Computed values

Crystal	Symmetry	Method	Remark	Atomic volume [Å^3/atom]	expt.
tetragonal NiPd2Tl	P4/mmm, No. 123	GGA-PBEsol	-	15	-
orthorhombic Sr2Cu3O5	Immm, No. 71	GGA-PBEsol	-	12	-
rhombohedral CoSnO3	R-3, No. 148	MACE-MPA-0 (machine-learned potential)	-	12	-
monoclinic Sr2P2O7	C2/m, No. 12	SevenNet-0+D3(BJ) (machine-learned potential)	-	15	Sr2P2O7 (Pna21): volume 14.42 Å³/atom (diffraction)
Ta2TiNb3W8Cr2	Pm	r²SCAN	-	16	-
orthorhombic ordered Si0.5Sn0.5	Fmmm, No. 69	r²SCAN	-	28	-
triclinic In4Ga3Te6Se	P-1, No. 2	SOGGA	-	26	-
hexagonal Sc2Se	P63/mmc, No. 194	GGA-PBEsol	-	22	-
Ti4FeRu3Al8	P-43m	GGA-PBEsol	-	14	-
monoclinic ordered Si0.75Ge0.25C	Cm, No. 8	HSE	-	11	-
cubic Rb2InBiI6	Fm-3m, No. 225	PET-OMat-S (machine-learned potential)	-	52	-
orthorhombic AgGa2AsSe2	F222, No. 22	GGA-PBEsol	-	24	-
monoclinic CaMgAu4In2	C2/m, No. 12	GGA-PBEsol	-	20	-
hexagonal Zr3Ti3GaSb2	P-62m, No. 189	rSCAN	doubtful: the cell isn't fully relaxed	20	-
monoclinic FeBi2F8	C2/m, No. 12	HSE	-	15	-
Ca2MgRh2	P4/mbm	r²SCAN	-	21	-
tetragonal Pd2Te	I4/mmm, No. 139	GGA-PBEsol	-	17	-
monoclinic ordered Ag2Al0.75Ga0.25	Cm, No. 8	PET-MAD-S 1.6 (machine-learned potential)	-	17	-
tetragonal Ti4VN4	I4/m, No. 87	SevenNet-l3i5 (machine-learned potential)	-	10	-
cubic Cr4Ru8BeSn3	Pm-3m, No. 221	MACE-MPA-0 (machine-learned potential)	not the ground state	14	-
Ru4Ir5	I4/mmm	GGA-PBEsol	-	14	-
trigonal SrNi2F6	P-31m, No. 162	HSE	-	14	-
tetragonal ZrAgIn2	P4/mmm, No. 123	r²SCAN	-	21	-
rhombohedral Sc4Pd2AuIn	R-3m, No. 166	MACE-MPA-0 (machine-learned potential)	-	20	-